rock-salt ScSe [Fm-3m] by MACE-MPA-0 (machine-learned potential) (remark: without LO-TO splitting) -> highest phonon wavenumber at q = 0 (without LO–TO splitting) 193 cm-1
Li4AgAlSn2 [C2/m] by PET-OMAD-S (machine-learned potential) (remark: without LO-TO splitting) -> highest phonon wavenumber at q = 0 (without LO–TO splitting) 377 cm-1
GeSnS4, freestanding sheet by PBE+D3(BJ) (remark: without LO-TO splitting) -> highest phonon wavenumber at q = 0 (without LO–TO splitting) 376 cm-1
HfZr6VN8 [P2/m] by PET-OMat-S (machine-learned potential) (remark: without LO-TO splitting) -> highest phonon wavenumber at q = 0 (without LO–TO splitting) 570 cm-1
CuAlO2 [R3m] by MACE-MPA-0 (machine-learned potential) (remark: without LO-TO splitting) -> highest phonon wavenumber at q = 0 (without LO–TO splitting) 782 cm-1 [measured: CuAlO2 (rhombohedral delafossite, R-3m): highest zone-centre phonon = 767.2 cm⁻¹ (Raman spectroscopy)]
SnCuO2 [P4mm] by PBE+D3(BJ) (remark: without LO-TO splitting) -> highest phonon wavenumber at q = 0 (without LO–TO splitting) 531 cm-1
Cd6S3SeTe2 [P3m1] by PET-OMAD-S (machine-learned potential) (remark: without LO-TO splitting) -> highest phonon wavenumber at q = 0 (without LO–TO splitting) 284 cm-1
zinc-blende indium antimonide, +3% biaxial strain parallel to (001), zero out-of-plane strain by DFT-PBE (remark: without LO-TO splitting) -> highest phonon wavenumber at q = 0 (without LO–TO splitting) 153 cm-1 [measured: unstrained InSb (F-43m): highest zone-centre phonon = 179.5 cm⁻¹ (300 K, THz-TDS and far-FTIR reflectivity)]
MoPdSi [F-43m] by DFT-PBE (remark: without LO-TO splitting) -> highest phonon wavenumber at q = 0 (without LO–TO splitting) 240 cm-1
ZrO2 [P42/nmc], +3.6% uniaxial strain along [110] by DFT (LDA) (remark: without LO-TO splitting) -> highest phonon wavenumber at q = 0 (without LO–TO splitting) 650 cm-1 [measured: unstrained ZrO2 (tetragonal, P42/nmc): highest zone-centre phonon = 648 cm⁻¹ (powder, Raman spectroscopy)]
CaLi5 [P6/mmm] by SevenNet-0 (machine-learned potential) (remark: without LO-TO splitting) -> highest phonon wavenumber at q = 0 (without LO–TO splitting) 314 cm-1
InGaBi2 [P3m1] by DFT-PBEsol (remark: without LO-TO splitting) -> highest phonon wavenumber at q = 0 (without LO–TO splitting) 174 cm-1
hcp ruthenium, -0.8% equibiaxial strain in (10-10) by GFN1-xTB (tight binding) (remark: without LO-TO splitting) -> highest phonon wavenumber at q = 0 (without LO–TO splitting) 217 cm-1
HgZnSeTe [R3m], uniaxial [0001] strain of -3%, laterally clamped by DFT-PBE (remark: without LO-TO splitting) -> highest phonon wavenumber at q = 0 (without LO–TO splitting) 207 cm-1
Ti3Fe3Sn2 [P-6m2] by MACE-MPA-0 (machine-learned potential) (remark: without LO-TO splitting) -> highest phonon wavenumber at q = 0 (without LO–TO splitting) 184 cm-1
TiMoCo6 [P4/mmm] by SevenNet-0 (machine-learned potential) (remark: without LO-TO splitting) -> highest phonon wavenumber at q = 0 (without LO–TO splitting) 233 cm-1
AgScGe2O6 [R-3] by SevenNet-0 (machine-learned potential) (remark: without LO-TO splitting) -> highest phonon wavenumber at q = 0 (without LO–TO splitting) 567 cm-1
titanium monoselenide [P6_3/mmc], +2.4% equibiaxial strain in (0001) by vdW-DF-C09 (remark: without LO-TO splitting) -> highest phonon wavenumber at q = 0 (without LO–TO splitting) 264 cm-1
Hf4W2SiGeO16 [P-4m2] by PET-OMat-S (machine-learned potential) (remark: without LO-TO splitting) -> highest phonon wavenumber at q = 0 (without LO–TO splitting) 942 cm-1
La2Al3In [Pmm2] by DFT-PBEsol (remark: without LO-TO splitting) -> highest phonon wavenumber at q = 0 (without LO–TO splitting) 313 cm-1
CuAu3 [Pm-3m] by DFT-PBEsol (remark: without LO-TO splitting) -> highest phonon wavenumber at q = 0 (without LO–TO splitting) 167 cm-1
L10 FeNi [P4/mmm], uniaxial [110] strain of -3%, laterally clamped by DFT-PBE (remark: without LO-TO splitting) -> highest phonon wavenumber at q = 0 (without LO–TO splitting) 313 cm-1
SnGe [P6_3mc], uniaxial [0001] strain of +2.4%, laterally clamped by MACE-MPA-0 (machine-learned potential) (remark: without LO-TO splitting) -> highest phonon wavenumber at q = 0 (without LO–TO splitting) 186 cm-1
In3AsSb2 [Imm2], at 2 GPa by PET-OMat-S (machine-learned potential) (remark: without LO-TO splitting) -> highest phonon wavenumber at q = 0 (without LO–TO splitting) 209 cm-1
KNaAl2Te4 [I422] by vdW-DF-cx (remark: without LO-TO splitting) -> highest phonon wavenumber at q = 0 (without LO–TO splitting) 341 cm-1
Cd2AsCl [P3m1], at 1.5 GPa by DFT-PBEsol (remark: without LO-TO splitting) -> highest phonon wavenumber at q = 0 (without LO–TO splitting) 217 cm-1
BaSrSi4 [P-3m1] by DFT-PBE (remark: without LO-TO splitting) -> highest phonon wavenumber at q = 0 (without LO–TO splitting) 399 cm-1
Co2PtNi [Cmmm] by EAM (force field) (remark: without LO-TO splitting) -> highest phonon wavenumber at q = 0 (without LO–TO splitting) 284 cm-1
2H-TaS2 [P63/mmc], at 3 GPa by optB88-vdW (remark: without LO-TO splitting) -> highest phonon wavenumber at q = 0 (without LO–TO splitting) 411 cm-1 [measured: TaS2 (2H, P63/mmc) at ambient pressure: highest zone-centre phonon = 400 cm⁻¹ (Raman spectroscopy)]
ruthenium aluminide [P2_13] by PET-MAD-S 1.6 (machine-learned potential) (remark: without LO-TO splitting) -> highest phonon wavenumber at q = 0 (without LO–TO splitting) 399 cm-1
stishovite (silica), at 3 GPa by DFT-PBE (remark: without LO-TO splitting) -> highest phonon wavenumber at q = 0 (without LO–TO splitting) 919 cm-1 [measured: SiO2 (rutile (stishovite), P42/mnm) at ambient pressure: highest zone-centre phonon = 967 cm⁻¹ (Raman scattering)]
FeCoPt2 [Cmmm] by PET-OMat-S (machine-learned potential) (remark: without LO-TO splitting) -> highest phonon wavenumber at q = 0 (without LO–TO splitting) 237 cm-1